DFT results

[r2SCAN+U] Fe15In(CO3)16 in P-1: net spin moment = 0.04 μB per atom
[DFT (r2SCAN)] Mg15SnTe16 in I-43m: volume per atom = 34.5 Å^3/atom
[r2SCAN+rVV10] GdBi11Ge12Te36 in P321: E_f = -0.24 eV per atom
[DFT (r2SCAN)] (111)-oriented G-phase Sc6Ni16Ge7 surface: surface energy per unit area = 1.81 J/m²
[DFT (r2SCAN)] PaSiSe in P4/nmm (remark: the magnetic order is undecided): largest atomic magnetic moment = 0.19 μ_B
[r2SCAN+rVV10] (001)-oriented Nb2MoAu2 surface in I4/mmm: WF = 4.92 eV
[DFT (r2SCAN)] KSr2Hf2TiON5 in P4/nmm: E_f = -1.80 eV per atom
[DFT (PBEsol)] AgBi2O6 in P42/mnm: D_calc = 8.37 g/cm^3, energy relative to competing phases = 119 meV per atom, total density of states (TDOS) at E_F = 0.54 per eV per atom
[r2SCAN+rVV10] CsCuHgSnS4 in C2: volume per atom = 28.3 Å^3/atom
[hybrid DFT (HSE06)] CrGeO5 in P4/n: theoretical min. direct gap = 2.47 eV, theoretical electronic band gap E_g with SOC included = 2.20 eV
[hybrid DFT (HSE06)] GdBi6InGe4Te15 in P3: theoretical bandgap energy = 0.71 eV
[r2SCAN+rVV10] Ca3YCu3O6Cl2 in I4mm: E_f = -2.33 eV per atom
[DFT (r2SCAN)] (112)-oriented Ir2Si surface in Pnma: surface energy per unit area = 2.23 J/m²
[DFT (r2SCAN)] Nd7ThRu8O24 in Pm, neutral oxygen monovacancy, O-rich conditions: formation energy E_f = 4.25 eV
[DFT (r2SCAN)] PbZrO3 in P21/c: G = 33 GPa, Young's modulus (Y) = 81 GPa
[hybrid DFT (HSE06)] kesterite Cu2ZnSiS4 in I-4: net spin moment = 0.00 μB per atom
[DFT (r2SCAN)] Hf3SnO8 in P2/c: static dielectric constant κ = 18.7; vs experimental value: Hf3SnO8 (alloy, Pbcn): static permittivity 13 (dielectric measurement)
[DFT (r2SCAN)] La2Gd4O9 in C2/m (remark: the magnetic order is undecided): largest atomic magnetic moment = 6.86 μ_B, saturation magnetisation μ_0M_s = 0.00 T, magnetic energy difference ΔE = E_other − E_FM (lowest-energy other order) = -4 meV per magnetic atom
[DFT (r2SCAN)] CaMgAlPN4 in P31: E_f = -1.30 eV per atom
[DFT (r2SCAN)] (0001)-oriented Pt4CdGa4Si3 surface in R3m: surface energy per unit area = 0.87 J/m²
[RPBE] (0001)-oriented MnFe5Ge3 surface in P-31m: DFT-RPBE adsorption energy E_ad of molecularly adsorbed N2 = -0.29 eV
[r2SCAN+rVV10] Ta2O3(OH)4·5H2O in C2: volume per atom = 8.6 Å^3/atom
[DFT (r2SCAN)] NaMg4Ta4WRu2 in P4/mmm: volume per atom = 19.1 Å^3/atom
[r2SCAN+rVV10] SrTe2 in I4/mcm: D_calc = 5.51 g/cm^3, energy relative to competing phases = 13 meV per atom, atomisation energy per atom = 3.66 eV per atom